DFT results

Crystal, Space group, Case, Functional, Remark, Result, experimental value
orthorhombic Co3Si, Cmmm, -, r²SCAN, -, compression modulus 218 GPa, -
tetragonal CrTaO4, I41md, -, PBE0, -, volume 10.8 A^3/atom, -
Mn7Ni8Al5, I4/mmm, -, r²SCAN, -, net magnetic moment μ 0.84 μB/atom, -
cubic Mn3Co20B6, Fm-3m, -, r²SCAN, -, formation energy -0.13 eV atom⁻¹, -
orthorhombic RhPd2Au3Be4, Amm2, -, HSE, -, computed electronic band gap 0.00 eV, -
rhombohedral MgZn3O4, R3m, -, r²SCAN+rVV10, -, computed lowest direct bandgap 1.52 eV, "MgZn3O4 (alloy, P63mc): band gap = 3.83 eV (film, optical absorption)"
Zn26AuO27, I4/mmm, -, r²SCANh, -, computed electronic band gap 1.32 eV, -
OsAsP, Pmn21, -, HSE, -, computed lowest direct bandgap 1.69 eV; computed Eg^SOC 0.99 eV, -
CsHf12N15, P-62m, -, r²SCAN, -, computed electronic band gap 0.00 eV, -
monoclinic Zr32N43, C2/m, -, r²SCAN, -, density 5.72 g/cm^3; decomposition energy (negative if stable) 37 meV atom⁻¹; cohesion energy 6.94 eV atom⁻¹; DOS(EF) 0.11 per eV per atom, -
wurtzite BeS, P63mc, -, HSE06+D3, -, volume 13.8 A^3/atom, -
CdZn3As4O14, P21, "neutral O vacancy, O-rich", r²SCAN, -, formation energy 2.16 eV, -
(0001) trigonal Cd(OH)Cl surface, P-3m1, -, r²SCAN+rVV10, -, ionisation energy I at the semilocal level 8.24 eV; electron affinity Eea calculated with a semilocal XC functional 5.68 eV, -
trigonal CaBi2O6, P-31m, -, G0W0@r²SCAN (with r²SCAN's spin-orbit coupling added), -, "computed minimum direct band gap (G0W0+SOC) 3.14 eV; computed Eg,dir − Eg (G0W0+SOC) 0.21 eV", -
Li3LaN2, Ia-3, (110) surface, r²SCAN, -, surface energy γ 0.86 J m⁻², -
(031) monoclinic Zn23Be2S24 surface, Cm, -, r²SCAN, may be polar, surface energy γ 0.74 J m⁻², -
NaTaPd6, Pmmn, interstitial He, r²SCAN, -, binding energy of a single interstitial He atom -2.18 eV; volume occupied by a single inserted He atom 10.3 Å³; net spin moment change of the simulation cell after inserting one helium atom 0.00 Bohr magnetons, -
triclinic Cu3O2(O2), P-1, (001) slab, r²SCAN+U+rVV10, -, surface energy γ 0.61 J m⁻², -
(102) tetragonal Fe3AlN4 surface, P-4m2, -, r²SCAN, may be polar, surface energy γ 1.83 J m⁻², -
Cd2CoMnSi2O10, P-1, -, r²SCAN, -, net magnetic moment μ 0.00 μB/atom, -
tetragonal Cs3ZnBr5, I4/mcm, -, HSE, -, computed lowest direct bandgap 5.00 eV, -
trigonal BiW2S4Cl3, P312, -, r²SCAN, -, net magnetic moment μ 0.00 μB/atom, -
monoclinic Ni2Cu49Ge6, C2/m, -, r²SCAN, -, formation energy 0.00 eV atom⁻¹, -
monoclinic Mg5VO6, C2/m, -, r²SCAN+U, -, net magnetic moment μ 0.00 μB/atom, -
(211) cubic Y2AuAl surface, Fm-3m, -, r²SCAN, -, E_vac − EF 3.44 eV, -
(10-1) monoclinic Na4TiTeSe3 surface, P21, -, r²SCAN+rVV10, -, surface energy γ 0.30 J m⁻², -
monoclinic Ca2HfTiO6, P21/c, neutral O monovacancy (V_O), PBE0, -, M_tot(with vacancy) − M_tot(pristine) 0.00 Bohr magnetons, -
Ta4Co3Au2, I4/mmm, -, r²SCAN, -, density 15.41 g/cm^3; decomposition energy (negative if stable) 33 meV atom⁻¹; cohesion energy 6.01 eV atom⁻¹; DOS(EF) 0.42 per eV per atom, -
MnP-type PtSi, -, -, r²SCAN+rVV10, -, volume 14.9 A^3/atom, volume = 14.95 Å³/atom (diffraction)
monoclinic CsAuGa2S4, P2/m, -, HSE, -, computed lowest direct bandgap 4.05 eV; computed Eg^SOC 3.90 eV, -
tetragonal In17N12, P-4m2, -, r²SCAN+rVV10, -, volume 17.5 A^3/atom, -
orthorhombic Hf5Ti2N8, Immm, compare: mixture, RPBE, -, RPBE equilibrium volume 11.94 A^3/atom; RPBE formation energy -1.454 eV atom⁻¹, -